| Crystal | Symmetry | Case | Method | Remark | Static relative permittivity | experimental value |
|---|---|---|---|---|---|---|
| CdY2S4 thiospinel | - | (001) plane strained biaxially by -0.5% | r²SCAN | - | 13 | - |
| rhombohedral strontium nitride fluoride (Sr2NF) | #166 | - | PBE | - | 25 | - |
| hexagonal ordered Mg0.5Zn0.5O | #187 | -1.5% biaxial strain in (10-10), no Poisson relaxation | PBEsol | - | 10 | - |
| hexagonal HfSiC2 | #186 | - | PBEsol | doubtful | 17 | - |
| beta-trisilicon tetranitride | #176 | -2.4% biaxial strain in (0001), no Poisson relaxation | r²SCAN | - | 8 | unstrained Si3N4 (β, P63/m): static permittivity = 7.9 (ceramic, 298 K) |
| Ge3SiO8 | R-3 | -2.4% biaxial strain in the (0001) plane | PBEsol | - | 19 | - |
| Mg2Zn2SSe3 | P3m1 | +1% biaxial strain in the (0001) plane | PBEsol | - | 9 | - |
| rutile MgF2 | P42/mnm | - | PBEsol+D3(BJ)-ATM | - | 5 | static permittivity = 5 (bulk value) |
| hexagonal La2O3 | P-3m1 | - | PBE | - | 31 | static permittivity = 30 (hexagonal) |
| wurtzite aluminium nitride | - | uniaxial strain ε = +0.75% along [11-20] | PBEsol | - | 9 | unstrained AlN (wurtzite, P63mc): static permittivity = 8.5 (approximate) |
| orthorhombic TiGeO4 | #65 | - | PBE | doubtful | 149 | - |
| Al2AsSb | P-4m2 | - | PBEsol | doubtful | 13 | - |
| ilmenite CdTiO3 | R-3 | - | r²SCAN | - | 21 | static permittivity = 27 (powder, in the basal plane, infrared reflectance) |
| tetragonal MgNaAs | #129 | -2.25% biaxial strain in (001), no Poisson relaxation | PBEsol | doubtful | 15 | - |
| monoclinic zirconium chloride (ZrCl4) | #13 | (010) plane strained biaxially by -2.4% | PBE+D3(BJ) | - | 6 | - |
| tetragonal indium zinc sulfide (ZnIn2S4) | #82 | - | PBEsol | - | 10 | - |
| rutile germanium oxide | #136 | (001) plane strained biaxially by -0.5% | PBEsol | - | 14 | unstrained GeO2 (P42/mnm): static permittivity = 14.5 (single crystal, in the basal plane, infrared reflectance) |
| rock-salt sodium bromide | #225 | (001) plane strained biaxially by +1.2% | PBE | - | 7 | unstrained NaBr (Fm-3m): static permittivity = 6.4 |
| trigonal Zn5CdSe6 | #156 | - | PBEsol | doubtful | 10 | - |
| rock-salt magnesium selenide | #225 | (111) plane strained biaxially by +1.2% | PBEsol | - | 18 | - |
| sulvanite-type copper tantalum telluride | - | - | PBE | - | 9 | - |
| rhombohedral Li9P2N | #166 | (10-10) plane strained biaxially by +3% | PBEsol | doubtful | 12 | - |
| Ba2ZrSnO6 | P4/mmm | +2.4% biaxial strain in the (110) plane, other dimensions held | PBEsol | - | 44 | - |
| matlockite-type lanthanum oxide chloride | - | - | PBE | - | 18 | LaOCl (P4/nmm): static permittivity = 10.8 (nanostructure, along c) |
| ScSi2TaO8 | I-4m2 | -0.75% biaxial strain in the (110) plane | PBEsol | - | 13 | - |
| orthorhombic sodium fluoborate | - | (001) plane strained biaxially by +2% | PBE | - | 6 | - |
| monoclinic Y2GeSiO7 | #8 | - | PBEsol | - | 10 | - |
| rhombohedral ordered CdGe0.5Si0.5O3 | #146 | uniaxial strain ε = +0.8% along [0001] | PBEsol | - | 13 | - |
| sulvanite-type copper tantalum selenide | #215 | uniaxial strain ε = +1.6% along [111] | r2SCAN+D3(BJ) | - | 7 | - |
| cubic HfSr2SiO6 | #225 | - | r²SCAN | - | 21 | - |
| wurtzite AlAs | P63mc | +3.6% biaxial strain in the (10-10) plane, other dimensions held | PBEsol | doubtful | 12 | unstrained AlAs (F-43m): static permittivity = 10.06 (300 K, derived from the measured refractive index) |
| monoclinic lanthanum pyrosilicate (La2Si2O7) | #11 | (001) plane strained biaxially by +1.5% | r²SCAN | - | 11 | - |